First-principles data

According to GW (G0W0@PBE), HfSiO4 (hafnium silicate) in F-43m has a computed min. direct gap of 6.997 eV.
According to GGA-PBE, Sr2TiRuO6 in I4/m has a unit cell dimension a of 5.573 Å, a unit-cell edge length c of 7.919 Å, a density ρ of 5.673 g/cm^3, an average distance from each atom to its closest neighbor of 2.111 Å, a shortest O–X distance (X in the first shell) of 1.967 Å and a maximum first-shell bond length around oxygen of 1.990 Å.
According to vdW-DF-C09, Mn3Ni3Sn2 in Amm2 (+2.4% biaxial strain in the (001) plane, other dimensions held) has a net magnetic moment μ of 0.97 μB/atom. Experiment gives unstrained Ni1.5Mn1.5Sn (alloy, Fm-3m) a saturation moment per atom of 1 μB (3 K, SQUID M(H) extrapolated from 7 T to zero field).
At the PBE+D3(BJ) level, CuGaO2 (copper gallium oxide) in P3m1 ((0001) in-plane biaxial strain of +1%, no out-of-plane cell relaxation) shows a net magnetic moment μ of 0.03 μB/atom.
At the vdW-DF-cx level, Ba2ZrHfO6 in Fm-3m (remark: doubtful: it includes the strain energy of another functional's geometry) shows an E_f of -3.73 eV atom⁻¹.
According to revTPSS, Pb2ZrTiO6 (PZT 50/50) in Amm2 has an electron effective mass of 0.30 mₑ.
According to rev-vdW-DF2, Ge7Si5 in Cm (-3.6% biaxial strain parallel to (001)) (remark: doubtful: so small a gap may close between the k-points) has a computed bandgap of 0.06 eV.
At the r²SCAN level, Mg2ZnO3 in P-3m1 shows an atomic volume of 9.4 A^3/atom.
According to GFN1-xTB (tight binding), ordered Sn0.5Si4.5C in P3 (-1% biaxial strain parallel to (0001)) has an electron effective mass of 0.52 mₑ.
According to PBE0@PBE, InGaAl2Sb4 in P-4m2 has a computed bandgap of 1.61 eV.
According to HSE03, α-ferrous sulfate has a maximum site-projected spin moment of 3.722 μ_B. As measured, it has an ordered moment of 4.1 μB (orthorhombic, for Fe, 4.2 K).
According to PET-OMat-S (machine-learned potential), Fe5Co3PtNi in Amm2 (-1% biaxial strain parallel to (001)) has an atomic volume of 11.8 A^3/atom.